Calculated properties

LuB12 [Fm-3m]; r2SCAN; L* (CIELAB colour): 63; CIELAB a*: -3; CIE 1976 b* coordinate: -6; metric chroma C*_ab: 6
RbIn2GaI8 [P-3]; r2SCAN+rVV10; principal EFG component V_zz at the Rb site: 0.077 ×10²¹ V/m²; Rb-site field-gradient asymmetry parameter: 0.00; Rb quadrupolar coupling magnitude: 0.248 MHz; highest-frequency Rb NQR line: 0.124 MHz; principal EFG component V_zz at the In site: -0.62 ×10²¹ V/m²; In-site field-gradient asymmetry parameter: 0.00
magnesium iron phosphide (MgFeP) [Pnma]; r2SCAN; slope of ln(magnetic moment) vs. ln(volume): 0.89; inverse volume compressibility: 92.1 GPa
CaSb2O(PO4)2 [Pnma]; r2SCAN; average atomic basin volume of calcium from Bader analysis: 12.8 Å³; average atomic basin volume of antimony from Bader analysis: 17.1 Å³; average atomic basin volume of phosphorus from Bader analysis: 2.8 Å³; average atomic basin volume of oxygen from Bader analysis: 15.3 Å³
LiGd(CN2)2 [P2_1/m]; r2SCAN; calculated minimum direct energy gap: 3.36 eV
lanthanum manganese iron silicide (La2MnFeSi4) [Amm2]; r2SCAN; net magnetization: 0.00 Bohr magnetons per atom
Ca2Ir3PdAs4 [P-4m2]; r2SCAN; L* (CIELAB colour): 72; CIELAB a*: 7; CIE 1976 b* coordinate: 7; metric chroma C*_ab: 10
YPd4In8 [I4/mmm]; r2SCAN; shortest Pd–In bond length: 2.80 Å; shortest Y–In bond length: 3.20 Å
FeSn2 [Fddd]; r2SCAN; mean atomic volume: 19.7 Å^3/atom [measured: FeSn2 (I4/mcm): volume 18.97 Å³/atom (diffraction)]
Fe3V2P6O24Te [P1]; r2SCAN+U; average QTAIM charge of Fe: 2.05 e; average QTAIM charge of V: 1.87 e; average QTAIM charge of P: 3.89 e; average QTAIM charge of O: -1.49 e; average QTAIM charge of Te: 2.55 e
Pd-Sn compound PdSn3 [Cmce]; r2SCAN; compression modulus: 73 GPa
Nd-Cu-Cd compound Nd2Cu2Cd [P4/mbm]; r2SCAN; position of the reflectivity dip: 460 nm; reflectivity at the dip: 40 %
cesium strontium calcium antimonide (Cs2SrCaSb2) [P-4m2]; r2SCAN+rVV10 shifted to the HSE06 gap; refractive index n (λ → ∞): 2.44; ion-clamped dielectric constant: 5.97; refractive index at 589 nm: 2.89; Δn(λ → ∞): 0.015; double refraction for 589 nm light: 0.074; direct absorption onset at α = 1 μm⁻¹: 2.39 eV
Ca2CoAgN [P4/mmm]; r2SCAN; volume-normalised absorption cross-section of a small spherical particle in water over 400–700 nm: 22 μm²/μm³; volume-normalised absorption cross-section of a small spherical particle in water over 700–1350 nm: 9.7 μm²/μm³
lithium aluminum selenide (LiAl5Se8) [P-42m]; r2SCAN+rVV10; VB1–VB2 splitting: 0.00 eV
Ag-Au-In compound Ag3Au2In2 [C2/m]; r2SCAN; free-carrier plasma frequency: 7.36 eV; rms electron group velocity at E_F: 12.2 ×10⁵ m/s; bulk resistivity × electron mean free path: 11.4 ×10⁻¹⁶ Ω m²; ħω_p,min: 6.96 eV; ħω_p (max): 7.75 eV; resistivity scaling figure of merit ρλ for the best axis: 10.4 ×10⁻¹⁶ Ω m²